The (010) surface of Cd4ZnS3Se2 (Cm) (8.2 Å film) was studied in BEEF-vdW, where its IP equals 6.14 eV.

Within HSE06, the Co_Ni defect in Ba3CaNi (#166) (1 in 7) is found to have a density of states N(E) averaged over approximately E_F ± 0.4 eV of 0.684 states/eV per atom.

nickel monosilicide (#12) was studied in r2SCAN+rVV10, where its average volume per atom equals 11.9 Å^3/atom. Experimentally, NiSi (Pnma) has a volume of 12.15 Å³/atom (diffraction).

Within HSE06, the In_Sc defect in Sc2MnS4 (#141) (1 in 8) (remark: not the ground state) is found to have a calculated widest gap in the density of states around E_F of 1.819 eV, a calculated E_LUMO − E_HOMO of 1.819 eV, a net μ_spin per cell of 20 μ_B and a largest single-site spin moment (m_max) of 4.380 μ_B.

Within HSE06, the neutral Mo_i defect in Ca6MoO8 (#225) (30-atom cell) (remark: doubtful) is found to have a net μ_spin per cell of 4 μ_B and a largest single-site spin moment (m_max) of 2.434 μ_B.

Within r²SCAN, Rh3Ni (#69) is found to have a unit-cell parameter a of 5.284 Å, a unit-cell parameter b of 5.286 Å, a cell parameter along the c axis of 7.487 Å, a crystal density of 11.67 g/cm^3, a mean nearest-neighbour distance of 2.642 Å and a mean interatomic distance between nickel and its 12 nearest neighbouring atoms of 2.644 Å.

The Na_Bi defect (6-fold site) in laitakarite (Bi4Se3) (#166) (1 in 16) was studied in LDA (remark: doubtful: it includes the strain energy of another functional's geometry), where its ΔE_sub equals -1.09 eV.

Within HISS+SOC, the (11-20) surface plane of SrIn2SnO6 (#148) (11.1 Å film) is found to have an IP of 7.99 eV.

Within PBEsol+SOC, the neutral Pb_Ru defect in PbRu2O6 (#162) (27-atom cell) (remark: doubtful: a missing or small moment may come from starting with too little spin, or none) is found to have a net μ_spin per cell of 0.004 μ_B and a largest single-site spin moment (m_max) of 0.002 μ_B.

Within HSE06, Zn substituting for Al in Sc2VAlO6 (R3) (1 in 4) (remark: doubtful: the cell isn't fully relaxed) is found to have a calculated widest gap in the density of states around E_F of 1.911 eV, a calculated E_LUMO − E_HOMO of 0.000 eV, a net μ_spin per cell of 7 μ_B and a largest single-site spin moment (m_max) of 1.621 μ_B.

Zr3Ta2C5 (#12) was studied in PBEsol, where its density of states N(E) averaged over approximately E_F ± 0.4 eV equals 0.262 states/eV per atom.

The (110) surface plane of TiNbO4 (#109) (4.7 Å film) was studied in r²SCAN, where its specific surface energy equals 1.10 J/m^2.

V substituting for Nb in NbSi (P213) (1 in 16) was studied in r2SCAN+SOC (remark: doubtful: it includes the strain energy of another functional's geometry), where its ΔE_sub equals 0.32 eV.

Within PBEsol, Pd4NiCuSn2 (#47) is found to have a density of states N(E) averaged over approximately E_F ± 0.4 eV of 0.396 states/eV per atom, an arithmetic mean of the Voigt and Reuss shear moduli of 60.49 GPa, a modulus of elasticity (Hill average) of 162.5 GPa and a Voigt-Reuss-Hill Poisson ratio ν_VRH of 0.344.

Within MACE-MPA-0 (machine-learned potential), TaIr (#51) is found to have an E_f of -0.59 eV atom⁻¹.

Within MACE-MPA-0 (machine-learned potential), Ni5Cu4 (#139) is found to have an elastic stiffness coefficient c44 of 107.9 GPa, a Voigt-Reuss-Hill Poisson ratio ν_VRH of 0.314, a longitudinal wave speed c_L in a polycrystal of 5.340 km s⁻¹, a shear sound speed (polycrystalline) of 2.783 km s⁻¹ and a Debye temperature (elastic) of 412.3 K.